{"compound": "In5GaP6", "space_group": "P-4m2, No. 115", "system": "-1% uniaxial strain along [001]", "method": "PBEsol", "mean transverse strain [%]": 0.366}
{"compound": "SnPtS4", "space_group": "P-3m1, No. 164", "method": "PBE", "electron effective mass [m_e]": 0.41}
{"compound": "HfZrGe2O8", "space_group": "I-4", "method": "PBE", "volume [Å³/atom]": 11}
{"compound": "MgNiCo4O8", "space_group": "F-43m, No. 216", "method": "PBEsol", "largest spin moment on one atom [μB]": 1.185}
{"compound": "naquite (FeSi)", "method": "LDA", "remark": "doubtful: the gap is so narrow that the bands may be crossed or inverted", "calculated band gap [eV]": 0.1, "lab value": "band gap = 0.06 eV (B20, approximate value)"}
{"compound": "Pb7GeO8", "space_group": "Cm, No. 8", "system": "on the lattice of Sn7GeO8", "method": "HSE06@PBE", "calculated band gap [eV]": 2.0}
{"compound": "BiCoS3", "space_group": "P4mm, No. 99", "system": "+2% uniaxial strain along [001]", "method": "r²SCAN", "density of states within about 0.2 eV of the Fermi level [states/eV per atom]": 0.732}
{"compound": "In2GaAs3", "space_group": "P3m1, No. 156", "method": "PBEsol", "formation energy [eV/atom]": -0.2}
{"compound": "CdF2", "space_group": "P4_2/mnm, No. 136", "system": "+2.4% biaxial strain in the (001) plane, other dimensions held", "method": "PBEsol", "mean distance to the nearest neighbour [Å]": 2.265, "shortest distance from Cd to its first shell of neighbours [Å]": 2.265, "longest distance from Cd to its first shell of neighbours [Å]": 2.279}
{"compound": "Ba2SrTi3O9", "space_group": "Cmmm", "system": "+1% biaxial strain in the (001) plane, other dimensions held", "method": "PBEsol", "calculated smallest direct gap [eV]": 1.932}
{"compound": "CuPt-ordered InAlP2", "space_group": "R3m, No. 160", "method": "PBEsol", "hole mass (harmonic mean over directions) [m_e]": 0.248}
{"compound": "beta-LiAlH4", "method": "PBE+D3(BJ)", "calculated smallest direct gap [eV]": 3.837}
{"compound": "SnWS2Te2", "space_group": "P3m1, No. 156", "method": "rev-vdW-DF2", "density [g/cm³]": 7.295, "mean distance to the nearest neighbour [Å]": 2.841, "lattice constant a [Å]": 3.246, "lattice constant c [Å]": 15.51, "mean distance from the W site to its 6 nearest neighbours [Å]": 2.437}
{"compound": "Ag2Ni3Sn2", "space_group": "Cm", "system": "-3% biaxial strain in the (010) plane", "method": "PBEsol", "density of states within about 0.2 eV of the Fermi level [states/eV per atom]": 0.584, "energy relative to the unstrained cell [meV/atom]": 15.02, "mean in-plane stress, positive in tension [GPa]": -5.359}
{"compound": "AlSe", "space_group": "I4/mcm", "method": "PBEsol", "volume [Å³/atom]": 22}
{"compound": "Ru2PtNiGe4", "space_group": "Pm, No. 6", "method": "PBE", "volume [Å³/atom]": 15}
{"compound": "CaNi2P2", "space_group": "I4/mmm, No. 139", "method": "PET-MAD-S 1.6 (machine-learned potential)", "volume [Å³/atom]": 14}
{"compound": "GeSi3C4", "space_group": "Cm", "system": "+4.5% shear strain between [001] and [010]", "method": "PET-MAD-S 1.6 (machine-learned potential)", "energy relative to the unstrained cell [meV/atom]": 11.68, "shear stress [GPa]": 7.848}
{"compound": "Pt3Fe", "space_group": "Pm-3m, No. 221", "system": "on the lattice of Ni3Fe", "method": "PBE", "bulk modulus [GPa]": 806}
{"compound": "rock-salt NaBr", "system": "+1.5% biaxial strain in the (111) plane, other dimensions held", "method": "PBE", "remark": "without LO-TO splitting", "highest zone-center phonon [cm-1]": 118, "lab value": "NaBr (Fm-3m): highest zone-centre phonon = 135 cm⁻¹ (film, far-infrared transmission)"}
{"compound": "CoPt2Ni", "space_group": "R3m, No. 160", "method": "AM05", "remark": "doubtful: it includes the strain energy of another functional's geometry", "formation energy [eV/atom]": 0.0}
{"compound": "In4B4As3Bi5", "space_group": "Pmm2", "system": "on the lattice of In4B4As3Sb5", "method": "r²SCAN", "density of states within about 0.4 eV of the Fermi level [states/eV per atom]": 0.207}
{"compound": "TiVO3", "space_group": "R-3, No. 148", "system": "-1% biaxial strain in the (11-20) plane", "method": "PBE", "calculated band gap [eV]": 0.2}
{"compound": "Ca2TiGeN4", "space_group": "I-4", "system": "-3% biaxial strain in the (001) plane", "method": "PET-OMat-S+D3(BJ) (machine-learned potential)", "energy relative to the unstrained cell [meV/atom]": 5.472, "mean in-plane stress, positive in tension [GPa]": -2.050}
{"compound": "Pb2ZrTiO6", "space_group": "Pmm2, No. 25", "method": "PBEsol", "volume [Å³/atom]": 14}
{"compound": "ScGaAl2N4", "space_group": "P4mm", "system": "-3% uniaxial strain along [100]", "method": "PBE", "remark": "doubtful", "mean electronic relative permittivity": 9.795, "long-wavelength refractive index (mean over directions)": 3.130}
{"compound": "Ge4SSe3", "space_group": "Pm, No. 6", "system": "at 2 GPa", "method": "rev-vdW-DF2", "longest distance from Ge to its first shell of neighbours [Å]": 2.591, "change in volume [%]": -5.676}
{"compound": "K2GeAs2", "space_group": "Ibam, No. 72", "method": "GLLB-SC", "calculated band gap [eV]": 2.1}
{"compound": "MoGeSi", "space_group": "Pnma, No. 62", "system": "+1.2% biaxial strain in the (001) plane", "method": "PET-MAD-S 1.6 (machine-learned potential)", "volume [Å³/atom]": 15}
{"compound": "gamma''-FeN", "method": "optB88-vdW", "volume [Å³/atom]": 9, "lab value": "volume = 9.99 Å³/atom (diffraction)"}
{"compound": "TiSi5C6", "space_group": "P3m1, No. 156", "method": "PBEsol", "shear modulus (Hill average) [GPa]": 85.52, "Young's modulus (Hill average) [GPa]": 226.0, "elastic constant C11 [GPa]": 442.4, "elastic constant C12 [GPa]": 112.8, "elastic constant C13 [GPa]": 76.02}
{"compound": "TaSiC2", "space_group": "P3m1, No. 156", "method": "PW91", "volume [Å³/atom]": 12}